Computed values

* Pd6GeSi2 [P-6], +3% biaxial strain parallel to (0001), zero out-of-plane strain: DFT-PBEsol (remark: doubtful: the k-mesh, or the interpolation on it, may be too coarse) density of states N(E) averaged over approximately EF ± 0.2 eV 0.232 states/eV per atom
* Cu3Au-type InPt3: DFT-PBE density of states N(E) averaged over approximately EF ± 0.2 eV 0.778 states/eV per atom, Fermi velocity averaged over the Fermi surface 3.844 10⁵ m/s, arithmetic mean of the Voigt and Reuss shear moduli 64.49 GPa, modulus of elasticity (Hill average) 174.4 GPa, elastic constant C11 257.2 GPa, elastic constant C12 166.9 GPa
* GaCdCuO3 [P3m1], pressurized to 12 GPa: AM05+U density of states N(E) averaged over approximately EF ± 0.2 eV 0.314 states/eV per atom
* VOCl [Pmmn]: vdW-DF2 density of states N(E) averaged over approximately EF ± 0.2 eV 0.680 states/eV per atom, electron spin polarization in an energy window around EF 100 %, maximum atom-resolved spin moment 1.958 μB; vs experiment: ordered moment 1.3 μB (for V, roughly, at 2 K, by neutron diffraction, on a powder)